| compound | symmetry | method | remark | volume [Å3/atom] | observed |
|---|---|---|---|---|---|
| SrCa2PSb | P4mm | DFT-PBEsol | - | 33.6 | - |
| HfCoNiIn | F-43m | hybrid DFT (HSE06) | - | 15.6 | - |
| CsKNaP | P-3m1 | PET-OMat-S (machine-learned potential) | doubtful: it relaxed to a cell whose proportions differ from the given one's by over 8% | 39.1 | - |
| La4AlIn3O4 | I4mm | MACE-MPA-0 (machine-learned potential) | - | 23.4 | - |
| Ca4Cd2AsPSb2 | Cm | DFT (r2SCAN) | - | 27.6 | - |
| Hf5Te4 | I4/m | MACE-MPA-0 (machine-learned potential) | - | 24.6 | - |
| MgZrTiO5 | C2/m | DFT-PBEsol | - | 12.3 | - |
| IrAg2Zn8 | Immm | DFT-PBEsol | - | 14.6 | - |
| TiMo2 | I4/mmm | MACE-MPA-0 (machine-learned potential) | - | 15.9 | - |
| Li2UF8 | I4/mmm | HISS | - | 12.4 | - |
| RuPt2O6 | P-31m | r²SCAN+rVV10 | - | 11.4 | - |
| Te | Pm-3m | DFT (LDA) | - | 30.4 | Te (P3121): volume = 33.99 Å³/atom (diffraction) |
| CuIn | P4/mmm | AM05 | - | 16.7 | - |
| MgY2CrB | P4/mmm | DFT (r2SCAN) | - | 22.3 | - |
| TaNb2CrN2 | P4/nmm | MACE-MPA-0 (machine-learned potential) | - | 12.3 | - |
| MgCN2 | I-42d | DFT (r2SCAN) | - | 13.7 | - |
| Ni8Sn2Sb | Immm | DFT (r2SCAN) | - | 13.4 | - |
| CdZn3S3Se | Cm | hybrid DFT (HSE06) | - | 22.1 | - |
| Y2HfC3 | C2/m | PET-MAD-S 1.6 (machine-learned potential) | - | 15.1 | - |
| ordered AlP0.4Sb0.6 | Imm2 | hybrid DFT (HSE06) | - | 25.4 | - |
| PdGeS4 | P2/m | rev-vdW-DF2 | - | 18.8 | - |
| MgGaAlSe2TeS | P1 | revM06 | - | 26.2 | - |
| Fr4Zn2Cd2SbAs3 | Imm2 | PET-MAD-S 1.6 (machine-learned potential) | - | 35.9 | - |
| MgHgZn2Te4 | I-4 | PET-MAD-S 1.6+D3(BJ) (machine-learned potential) | - | 30.8 | - |
| Y3Au2Ge4 | C2/m | DFT-PBEsol | - | 20.7 | - |
| AuCu2NiSn2 | C2/m | DFT (r2SCAN) | - | 16.3 | - |
| Co3Ni | R-3m | DFT (r2SCAN) | - | 10.7 | - |
| Al2GeSe | I-42d | DFT (r2SCAN) | - | 23.6 | - |
| Sr2FeO3Br | P4/nmm | r²SCAN+D3(BJ) | - | 16.8 | volume = 16.72 Å³/atom (diffraction) |
| TaCo2In | Fm-3m | SevenNet-0 (machine-learned potential) | - | 14.7 | - |
| Ag4Al3 | R-3m | DFT-PBEsol | - | 16.4 | - |
| Cu3Sn | I4/mmm | DFT (r2SCAN) | - | 14.0 | Cu3Sn (Cmcm): volume = 14.29 Å³/atom (293 K, diffraction) |